Task: estimate the AM05 result for Ta2O5 (P-1).
Answer: cell volume per atom 13.8 Å^3/atom
When Ta2O5 (Pmmm) is measured, the volume is 12.73 Å³/atom (diffraction).

Q: What does MACE-MPA-0+D3(BJ) (machine-learned potential) give for In4Te2SeS (P3m1, #156) (remark: without LO-TO splitting)?
A: The highest optical phonon frequency at Γ is 239 cm^-1.

Q: What does PBE give for NbLiSe3 (R-3c, #167) (remark: doubtful: it includes the strain energy of another functional's geometry)?
A: The heat of formation is -0.72 eV/atom.

Q: What does rev-vdW-DF2 give for hexagonal boron nitride (under uniaxial strain of +3% in the [11-20] direction, other dimensions fixed)?
A: The strain energy per atom is 20.75 meV atom⁻¹ and the uniaxial stress (tension positive) is 24.43 GPa.

Q: What does LDA give for 4H-silicon carbide (P6_3mc, #186) (-2.4% isotropic strain within the (0001) plane)?
A: The me* is 0.35 m_0.
As measured, unstrained SiC (4H, P63mc) has an electron mass of 0.36 m_e (300 K).

Q: What does LDA give for Sn2SSe (Amm2, #38) (in the Pb2SSe lattice) (remark: doubtful: the gap is so narrow that the bands may be inverted)?
A: The hole eff. mass (directional harmonic avg.) is 0.079 m_0.

Task: estimate the PET-OMAD-S (machine-learned potential) result for TiTaSi2 (Cmmm, #65) (+1.6% isotropic strain within the (010) plane).
Answer: cell volume per atom 15.2 Å^3/atom

Task: estimate the LDA result for AuInH4 (Cmmm).
Answer: density of states within about 0.2 eV of the Fermi energy 0.081 states/eV per atom

Q: What does MACE-MPA-0+D3(BJ) (machine-learned potential) give for TiSiC2 (P3m1, #156) (+2% isotropic strain within the (0001) plane)?
A: The strain energy per atom is 10.98 meV atom⁻¹ and the mean in-plane stress (negative in compression) is 7.237 GPa.

Q: What does HSE03 give for a nanosheet of CdMgBr4?
A: The valence band maximum below the vacuum level is 7.82 eV.

Task: estimate the Stillinger-Weber (force field) result for Cd5SSe2Te2 (R3m) (-1% uniaxial strain along [0001]).
Answer: cell volume per atom 29.3 Å^3/atom

Q: What does PBE+D3(BJ) give for Al2NP (P-6m2, #187)?
A: The calculated band gap is 0.33 eV.

Task: estimate the PBEsol result for AuLiSb (P4/nmm, #129).
Answer: cell volume per atom 21.9 Å^3/atom

Q: What does HSE06@PBE give for BaCaHf2O6 (Pm) (+0.75% uniaxial strain along [010])?
A: The calculated band gap is 5.30 eV.

Q: What does HSE06@PBE give for MoWSe3Te (P3m1, #156) (-3.6% isotropic strain within the (0001) plane)?
A: The calculated Eg (direct) is 1.635 eV.

Q: What does HSEsol give for ReMoTe4 (P-6m2, #187) (under 3 GPa)?
A: The calculated band gap is 0.00 eV.